Simulation summary

formula & symmetry & system & theory & remark & result & experiment \\
\hline
BaAgBiTe₃ & P2₁/m & Se on the Te site (6-fold site), 8.33% Se-doped & GAM & - & calculated width of the largest electronic gap close to E_F 0.970 eV; calculated electronic gap between occupied and empty levels 0.970 eV & - \\
MgHg₂Te₃ & P3m1 & P on the Te site (site 3 of 6), 1 out of 18 & DFT-HSE06 & - & calculated width of the largest electronic gap close to E_F 0.582 eV; calculated electronic gap between occupied and empty levels 0.000 eV & - \\
NaRuF6 & R-3 & - & DFT-HSE06 & - & calculated width of the largest electronic gap close to E_F 3.740 eV; calculated electronic gap between occupied and empty levels 3.740 eV; highest spin magnetic moment among all atomic sites 2.284 μ_B & - \\
2H-tungsten(IV) telluride & P6₃/mmc & Ru on the W site, 12.5% Ru-doped & GW (G0W0 from HSE06) & - & calculated width of the largest electronic gap close to E_F 0.727 eV; calculated electronic gap between occupied and empty levels 0.727 eV & WTe2 (6-layer polytype, Pmn21): band gap 0.03 eV (film, doped, 2 layers, 10 K, ARPES) \\
orthorhombic zinc silicon nitride & Pna2₁ & As on the Si site, 1 out of 8 & DFT-HSE06 & - & calculated width of the largest electronic gap close to E_F 2.600 eV; calculated electronic gap between occupied and empty levels 1.146 eV; M_tot per cell 1 μ_B; highest spin magnetic moment among all atomic sites 0.244 μ_B & - \\
ZnBr2 & I-42d & Ga substituting for Zn, 1 in 10 & DFT-PBEsol & - & calculated width of the largest electronic gap close to E_F 1.944 eV; calculated electronic gap between occupied and empty levels 0.176 eV & - \\
Fr₂PtH₂ & I4/mmm & Co on the Pt site, 1 out of 5 & DFT-r2SCAN & - & calculated width of the largest electronic gap close to E_F 0.409 eV; calculated electronic gap between occupied and empty levels 0.000 eV & - \\
Hg₃STe₂ & C2 & Se on the S site, 11.1% Se-doped & DD-RSH-CAM+SOC & doubtful: the step to a band edge, which was taken from another method's bands, may not hold here & calculated width of the largest electronic gap close to E_F 1.513 eV; calculated electronic gap between occupied and empty levels 1.513 eV & - \\
SrBi₂S₄ & R3̄m & Sn on the Bi site, 1 out of 8 & rVV10 & doubtful & calculated width of the largest electronic gap close to E_F 0.500 eV & - \\
ZrCuSiAs-type LaZnAsO & - & Hg on the Zn site, 1 out of 8 & DD-r2SCANH & - & calculated width of the largest electronic gap close to E_F 1.386 eV; calculated electronic gap between occupied and empty levels 1.386 eV & undoped LaZnAsO (tetragonal ZrCuSiAs-type, P4/nmm): band gap 1.5 eV (quoted from earlier work) \\
Ba₂LaNbO₆ & C2/m & Lu on the La site, 1 out of 4 & HSE12 & - & calculated width of the largest electronic gap close to E_F 5.067 eV; calculated electronic gap between occupied and empty levels 5.067 eV & - \\
LuOBr & - & Te substituting for Br in a sheet, 25% Te & DFT-r2SCAN & doubtful & calculated width of the largest electronic gap close to E_F 1.190 eV & - \\
GaAl₆As₇ & I4̄m2 & - & r2SCAN+rVV10 & - & calculated width of the largest electronic gap close to E_F 1.731 eV; calculated electronic gap between occupied and empty levels 1.731 eV & - \\
magnesium carbodiimide (MgCN₂) & R3̄m & Se on the Mg site, 25% Se-doped & DFT-HSE06 & - & calculated width of the largest electronic gap close to E_F 2.352 eV; calculated electronic gap between occupied and empty levels 2.352 eV & - \\
Mg₂Cd₄S₃Se₃ & P3m1 & - & DFT-HSE06 & - & calculated width of the largest electronic gap close to E_F 2.068 eV; calculated electronic gap between occupied and empty levels 2.068 eV & - \\
beta-beryllium monoxide & - & Si on the Be site, 1 out of 16 & DFT-HSE06 & - & calculated width of the largest electronic gap close to E_F 4.469 eV; calculated electronic gap between occupied and empty levels 4.469 eV & undoped BeO (wurtzite, P63mc): band gap 10.6 eV \\
potassium hexafluoropalladate(IV) (K₂PdF₆) & P3̄m1 & neutral F vacancy defect, simulation box of 27 atoms & DFT-PBEsol & - & calculated width of the largest electronic gap close to E_F 0.999 eV; calculated electronic gap between occupied and empty levels 0.999 eV & - \\
BeAg₂GeS₄ & I4̄ & - & TPSSh & - & calculated width of the largest electronic gap close to E_F 2.417 eV; calculated electronic gap between occupied and empty levels 2.417 eV & - \\
In₄Ga₂PAs₅ & P1 & - & DFT-HSE06 & - & calculated width of the largest electronic gap close to E_F 0.655 eV; calculated electronic gap between occupied and empty levels 0.655 eV & - \\
tetragonal rutile tin(IV) oxide & - & Ru on the Sn site, 1 out of 8 & r2SCAN+D3(BJ)-ATM & - & calculated width of the largest electronic gap close to E_F 0.931 eV; calculated electronic gap between occupied and empty levels 0.931 eV & undoped SnO2 (P42/mnm): band gap 3.62 eV (300 K) \\
pyrochlore Lu2Ti2O7 & Fd-3m & W substituting for Ti, 1 in 8 & DFT-HSE06 & - & calculated width of the largest electronic gap close to E_F 2.465 eV; calculated electronic gap between occupied and empty levels 1.185 eV; M_tot per cell 2 μ_B & - \\
Bi3Sb3Se2Te7 & Cm & - & HSE06+D3(BJ) & - & calculated width of the largest electronic gap close to E_F 0.534 eV; calculated electronic gap between occupied and empty levels 0.534 eV & - \\
MgGeNb₂O₈ & Cm & neutral O vacancy defect (site 2 of 8), simulation box of 36 atoms & DFT-HSE06 & - & calculated width of the largest electronic gap close to E_F 2.588 eV; calculated electronic gap between occupied and empty levels 2.588 eV & - \\
Ba₂YO₃F & P4/nmm & Ca on the Ba site (5-fold site), 1 out of 8 & DFT (LDA) & - & calculated width of the largest electronic gap close to E_F 3.445 eV; calculated electronic gap between occupied and empty levels 3.445 eV & - \\
Y₃ScO₆ & R3̄ & Ir on the Sc site (site 1 of 2), 1 out of 4 & evGW@r2SCAN & - & calculated width of the largest electronic gap close to E_F 4.743 eV; calculated electronic gap between occupied and empty levels 4.743 eV & - \\
Ga₂Al₂BAs₅ & R3m & Ge on the Al site (site 2 of 2), 1 out of 8 & DFT-HSE06 & - & calculated width of the largest electronic gap close to E_F 0.733 eV; calculated electronic gap between occupied and empty levels 0.000 eV & - \\
Mg₅Zn₃O₈ & Pm & neutral O vacancy defect (site 3 of 8), simulation box of 32 atoms & DD-RSH-CAM & - & calculated width of the largest electronic gap close to E_F 3.987 eV; calculated electronic gap between occupied and empty levels 3.987 eV & - \\
NbVO5 & Pnma & - & DFT (LDA) & - & calculated width of the largest electronic gap close to E_F 1.866 eV; calculated electronic gap between occupied and empty levels 1.866 eV & - \\
Cu4Ga3AlSe8 & P1 & - & DFT-r2SCAN & - & calculated width of the largest electronic gap close to E_F 0.786 eV; calculated electronic gap between occupied and empty levels 0.786 eV & - \\
Ba₂Zr₃O₈ & C2/m & neutral Li at an interstitial site, simulation box of 26 atoms & DD-r2SCANH & - & calculated width of the largest electronic gap close to E_F 5.592 eV; calculated electronic gap between occupied and empty levels 0.000 eV & - \\
ScAg5O9 & P1 & far pair & r2SCAN0 & - & calculated width of the largest electronic gap close to E_F 2.563 eV; calculated electronic gap between occupied and empty levels 2.563 eV & - \\
Cu2HgSnS4 & I-42m & - & DFT-HSE06 & - & calculated width of the largest electronic gap close to E_F 0.729 eV; calculated electronic gap between occupied and empty levels 0.729 eV & optical gap 0.9 eV (at an unstated temperature) \\